Computed values

| Crystal | Symmetry | Theory | Remark | Highest phonon wavenumber at q = 0 (without LO–TO splitting) [cm-1] | lab value |
|---|---|---|---|---|---|
| mohite (Cu2SnS3) | - | DFT (PBE) | without LO-TO splitting | 330 | - |
| CdCl2 | R-3m | rVV10 | without LO-TO splitting | 223 | - |
| zircon LuVO4 | - | PBE+D3 | without LO-TO splitting | 898 | highest zone-centre phonon 899 cm⁻¹ (Raman) |
| Ag2WO4 | Pnn2 | r²SCAN, harmonic | without LO-TO splitting | 890 | Ag2WO4 (Fd-3m): highest zone-centre phonon 912 cm⁻¹ (powder, micro-Raman) |
| α-GaTe | - | PBE0 | without LO-TO splitting | 286 | highest zone-centre phonon 283 cm⁻¹ (monoclinic layered, single crystal, 300 K, micro-Raman) |
| o-TbMnO3 | - | r²SCAN0 | without LO-TO splitting | 700 | highest zone-centre phonon 612.2 cm⁻¹ (powder, polarized micro-Raman at room temperature) |
| delafossite LaCuO2 | - | PBE0 | without LO-TO splitting | 644 | highest zone-centre phonon 652 cm⁻¹ (3-layer polytype, powder, Raman) |
| MgAl2O4 spinel | Fd-3m | r²SCAN+D3 | without LO-TO splitting | 778 | highest zone-centre phonon 782 cm⁻¹ (cubic spinel, single crystal, Raman spectroscopy) |
| rock-salt RbF | Fm-3m | HSEsol | without LO-TO splitting | 152 | highest zone-centre phonon 156 cm⁻¹ (far-infrared reflection) |
| Cs2SnI6 | Fm-3m | HSEsol | without LO-TO splitting | 169 | - |
| alpha-Ti3AlC2 | - | PBE+D3 | without LO-TO splitting | 677 | highest zone-centre phonon 663 cm⁻¹ (by Raman scattering) |
| zinc-blende InP | F-43m | rVV10 | without LO-TO splitting | 283 | highest zone-centre phonon 302 cm⁻¹ (zinc blende, confocal micro-Raman) |
| tetragonal YPO4 | - | SCAN | without LO-TO splitting | 1062 | highest zone-centre phonon 1058 cm⁻¹ (Raman) |
| tetragonal spinel ZnMn2O4 | - | r²SCAN+U, harmonic | without LO-TO splitting | 670 | highest zone-centre phonon 679 cm⁻¹ (tetragonal spinel, ceramic, 300 K, micro-Raman scattering) |
| LiV3O8 | P21/m | SCAN | without LO-TO splitting | 1072 | - |
| tetragonal Na3PS4 | P-421c | MS2 | without LO-TO splitting | 575 | highest zone-centre phonon 570 cm⁻¹ (powder, 100 K, Raman) |
| rock salt NaI | - | revTPSS | without LO-TO splitting | 114 | NaI (Fm-3m): highest zone-centre phonon 115 cm⁻¹ (film, far-infrared transmission) |
| rhombohedral Bi2Te3 | R-3m | vdW-DF3-opt2 | without LO-TO splitting | 138 | highest zone-centre phonon 133 cm⁻¹ (rhombohedral, 300 K, Raman) |
| rock-salt PbTe | Fm-3m | vdW-DF2 | negative for an imaginary frequency, so the structure is unstable in this method; without LO-TO splitting | -32 | highest zone-centre phonon 31.7 cm⁻¹ (a transverse optical mode, at 300 K) |
| AlAs | - | PET-OMat, harmonic, on a structure that the potential relaxed and DFT didn't | without LO-TO splitting | 348 | highest zone-centre phonon 363 cm⁻¹ (zinc blende, Raman) |
| YVO4 | I41/amd | PET-OMAD, harmonic, on a structure that the potential relaxed and DFT didn't | without LO-TO splitting | 889 | highest zone-centre phonon 891 cm⁻¹ (powder, FT-Raman) |
| gamma-CuBr | - | r²SCAN+D3 | without LO-TO splitting | 141 | highest zone-centre phonon 135 cm⁻¹ (77 K, inelastic neutron scattering) |
| YAG (Y3Al5O12) | Ia-3d | HSEsol | without LO-TO splitting | 883 | highest zone-centre phonon 857 cm⁻¹ (garnet, powder, 300 K, Raman spectroscopy) |
| Nd2Zr2O7 | Fd-3m | rev-vdW-DF2 | without LO-TO splitting | 738 | - |
| LiYF4 | I41/a | vdW-DF-cx | without LO-TO splitting | 469 | highest zone-centre phonon 447 cm⁻¹ (Raman) |
| B1 CaSe | - | HSE06+D3 | without LO-TO splitting | 199 | highest zone-centre phonon 168 cm⁻¹ (single crystal, infrared reflection) |
| Ta4AlC3 | P63/mmc | RPBE | without LO-TO splitting | 693 | highest zone-centre phonon 685 cm⁻¹ (α, highest Raman-active mode, E1g, Raman spectroscopy) |
| cubic BAs | F-43m | vdW-DF3-opt2 | without LO-TO splitting | 681 | highest zone-centre phonon 698 cm⁻¹ (zinc blende, single crystal, 294 K, Raman spectroscopy) |
| delafossite CuInO2 | - | PBEsol, harmonic, on the crystal relaxed again in that | without LO-TO splitting | 655 | highest zone-centre phonon 678 cm⁻¹ (3-layer polytype, powder, Raman) |
| Nb2CAs MAX phase | P63/mmc | DFT (PBEsol) | without LO-TO splitting | 627 | - |
| PtSe2 | P-3m1 | r²SCAN0 | it relaxed far from the starting structure; without LO-TO splitting | 248 | - |
| monoclinic CuO | C2/c | r²SCAN, harmonic | without LO-TO splitting | 616 | highest zone-centre phonon 625 cm⁻¹ (monoclinic (tenorite), powder, 300 K, Raman spectroscopy) |